With HSE06, we obtain for LiScZrCoCu2Al3 (Pm, No. 6) a formation enthalpy of -0.27 eV atom⁻¹.
With r2SCAN+SOC, we obtain for zirconium sulfide (Zr3S) (I-4, No. 82) an electronic density of states near the Fermi level (within about 0.4 eV) of 0.735 states/eV per atom.
With HSE06, we obtain for the (010) face of intermetallic Sr2CaAu (Pnma, No. 62) (film 15.5 angstroms in thickness) a calculated energy gap of 0.00 eV.
Calculations on the (100) face of titanium tantalum nitride (Ti4TaN4) (I4/m, No. 87) (film 13.3 angstroms in thickness) with HISS yield an E_vac − EF of 2.80 eV.
With HSE06+D3(BJ), we obtain for tellurium-site antimony (site 1 of 3) in Ga4Al4Te3Se5 (P3m1, No. 156) (1 in every 9 substituted) (remark: doubtful: a missing or small moment may come from starting with too little spin, or none) a calculated maximum gap around the Fermi energy of 0.793 eV, a calculated highest occupied to lowest unoccupied eigenvalue gap of 0.000 eV, a total magnetic moment per cell of 0.000 Bohr magnetons and a largest local magnetic moment (spin contribution) of 0.000 Bohr magnetons.
Calculations on the (010) face of scandium phosphide (Sc3P) (Pnma, No. 62) (film 8.3 angstroms in thickness) with PET-OMat-S (machine-learned potential) yield an E_surf of 1.23 J/m^2.
With r2SCAN, we obtain for monoclinic WO3 (P21/c, No. 14) a unit-cell parameter a of 7.481 Å, a lattice constant b of 7.440 Å, a unit-cell parameter c of 10.63 Å and an interaxial angle β in the conventional cell of 133.8 deg. When WO3 (P21/c) is measured, a = 7.297, b = 7.528, c = 7.68 Å (monoclinic, powder, P21/n setting, XRD Rietveld refinement, on the paper's own axes).
Calculations on intermetallic Ca2CdBi2 (Cmc21, No. 36) with PBEsol yield a K0 of 35 GPa.
Calculations on Mg2Ga2AlVS6Se2 (Cm) with MACE-MPA-0 (machine-learned potential) yield a K0 of 36 GPa.
Calculations on the (110) surface of Ti2Pd3 (Cmcm) (13.3 Å film) with SevenNet-0 (machine-learned potential) yield an E_surf of 1.29 J/m^2.
Calculations on Nb2Mn2Ni2AlGa (P-4m2, No. 115) with PBEsol yield an atomic volume of 12.9 Å3/atom.
With r2SCAN, we obtain for a neutral La vacancy in La2Pd4ZnAl3 (C222) (30-atom cell) an electronic density of states near the Fermi level (within about 0.4 eV) of 0.606 states/eV per atom.
Calculations on the (010) face of Rb2Au2SeTe (Amm2, No. 38) (film 10.5 angstroms in thickness) with HSEsol (remark: doubtful: the cells may differ in a second way, such as a distortion that only some of them made, so their differences needn't come from the stated change) yield a conduction band minimum below the vacuum level of 2.33 eV.
Calculations on zirconium tantalum carbide (Zr3Ta4C7) (P-1, No. 2) with SG4 yield an electronic density of states near the Fermi level (within about 0.4 eV) of 0.273 states/eV per atom.
With r2SCAN, we obtain for Mn2Ga5 (P4/mbm) an atomic volume of 14.9 Å3/atom. Experimentally, it has a volume of 15.19 Å³/atom (293 K, diffraction).
With PET-MAD-S 1.6 (machine-learned potential), we obtain for titanium tantalum niobium antimonide (Ti10TaNbSb4) (I-42m, No. 121) a formation enthalpy of -0.43 eV atom⁻¹.
Calculations on lanthanum-site zirconium in lanthanum hafnium oxide (La2HfO5) (Cmcm, No. 63) (1 in every 8 substituted) with r2SCAN yield a total magnetic moment per cell of 1 Bohr magnetons and a largest local magnetic moment (spin contribution) of 0.045 Bohr magnetons.
With AM05, we obtain for a neutral Al-on-As antisite (site 3 of 3) in InAl5As6 (P1) (36-atom cell, from the pure elements) (remark: doubtful: it includes the strain energy of another functional's geometry) a defect formation energy of 3.81 eV.
Calculations on yttrium copper telluride (Y2CuTe) (Cmcm, No. 63) with r2SCAN yield a unit-cell parameter a of 4.096 Å, a lattice constant b of 22.77 Å, a unit-cell parameter c of 4.382 Å, a theoretical density of 5.996 g/cm³, a mean nearest-neighbour (NN) spacing of 2.898 Å and a shortest nearest-neighbor distance of 2.662 Å.
Calculations on neutral interstitial boron in intermetallic CaMg2Cu2 (C2/m, No. 12) (45-atom host supercell, chemical potentials taken from the elemental phases) with SevenNet-l3i5 (machine-learned potential) (remark: doubtful) yield a defect formation energy of 1.07 eV.
Calculations on the (001) face of intermetallic Y6Rh5Ga (Immm, No. 71) (film 21.7 angstroms in thickness) with HISS (remark: doubtful: it includes the strain energy of another functional's geometry) yield an E_surf of 1.29 J/m^2.
With PBEsol, we obtain for the (100) face of intermetallic YNi4Sn6 (I-42m, No. 121) (film 10.1 angstroms in thickness) an E_surf of 1.00 J/m^2.
With PBEsol, we obtain for the (010) face of iron gold antimonide (FeAuSb4) (P21/c, No. 14) (film 9.6 angstroms in thickness) an electronic density of states near the Fermi level (within about 0.2 eV) of 0.448 states/eV per atom.
With r2SCAN, we obtain for intermetallic Ti4CuNi (P4/mmm, No. 123) a K0 of 142 GPa.